First-principles data

formula; symmetry; system; functional; remark; result; experiment
FeSe2; P63/mmc; -; HSE06 hybrid DFT; -; max. atomic spin moment m_s 2.719 μ_B; -
rhombohedral Cu6MnO8; R-3m; -; DFT (PBE); doubtful; max. atomic spin moment m_s 2.430 μ_B; -
Ag2ZnMn3O8; R-3m; -; r2SCAN meta-GGA; -; max. atomic spin moment m_s 3.080 μ_B; -
trigonal Ge4O14Pb3V2; P321; -; r2SCAN meta-GGA; -; max. atomic spin moment m_s 1.790 μ_B; -
rhombohedral ordered MnSe0.5Te0.5; R3m; FM; DFT (PBEsol); -; max. atomic spin moment m_s 4.187 μ_B; -
orthorhombic MnSeTe3Zn3; Amm2; at 4 GPa; HSE06 hybrid DFT; -; max. atomic spin moment m_s 4.427 μ_B; -
CsMgCrF6; Imma; -; PBE+U; -; max. atomic spin moment m_s 2.910 μ_B; -
Li3Ni11As7; Pm; -; DFT (PBE); -; max. atomic spin moment m_s 0.000 μ_B; -
antifluorite potassium hexabromorhenate(IV); -; +2.4% equibiaxial strain in (001); TASK; not the ground state; max. atomic spin moment m_s 2.547 μ_B; -
Nd2NiO4; I4/mmm; at 6 GPa; DFT (PBE); not the ground state; max. atomic spin moment m_s 2.959 μ_B; Nd2NiO4 (low-temperature tetragonal (LTT) Ruddlesden-Popper, P42/ncm) at ambient pressure: ordered moment = 3.2 μB (powder, for Nd, 1.5 K, earlier experiment)
monoclinic FeO8Re2Y; P2/c; -; PBE+U; -; max. atomic spin moment m_s 3.710 μ_B; -
orthorhombic Cs2MnTe2; Ibam; uniaxially strained by -3% along [010]; r2SCAN meta-GGA; -; "max. atomic spin moment m_s 4.389 μ_B; elastic strain energy 3.491 meV atom⁻¹; uniaxial normal stress (compression negative) -0.837 GPa"; -
rhombohedral Ca3NiO6Rh; R-3c; -; PBE+U; -; max. atomic spin moment m_s 1.750 μ_B; -
orthorhombic AsKMnO4; Pna2_1; -; PBE+U; -; max. atomic spin moment m_s 4.610 μ_B; -
monoclinic CuLi3Ni4O8; C2/m; -; r2SCAN meta-GGA; -; max. atomic spin moment m_s 1.520 μ_B; -
monoclinic manganese phosphorus trisulfide (MnPS3); C2/m; -; rev-vdW-DF2; -; max. atomic spin moment m_s 4.156 μ_B; ordered moment = 4.43 μB (monoclinic layered, antiferromagnetic, for Mn, neutron powder diffraction)
tetragonal LiNdOS; P4/nmm; -; DFT (PBE); -; max. atomic spin moment m_s 3.004 μ_B; -
tetragonal BiClMn2; P4mm; -; rev-vdW-DF2; -; max. atomic spin moment m_s 3.392 μ_B; -
tetragonal sodium ferrite (NaFeO2); P4_12_12; -; DFT-LDA; -; max. atomic spin moment m_s 3.323 μ_B; NaFeO2 (β, Pna21): ordered moment = 4.2 μB (for Fe, 290 K)
monoclinic HfSe4V; P2/m; -; PBE+D3(BJ); -; max. atomic spin moment m_s 1.235 μ_B; -
tetragonal Al4GeNi15; P4/mmm; -; DFT (PBE); -; max. atomic spin moment m_s 0.280 μ_B; -
monoclinic nickel gallium sulfide (NiGa2S4); C2/m; uniaxially strained by +1% along [010]; DFT-LDA; -; max. atomic spin moment m_s 0.832 μ_B; -
BaSrFeBiO6; F-43m; -; optB86b-vdW; not the ground state; max. atomic spin moment m_s 2.444 μ_B; -
orthorhombic AlCoF6Rb; Imma; -; r2SCAN meta-GGA; -; max. atomic spin moment m_s 2.770 μ_B; -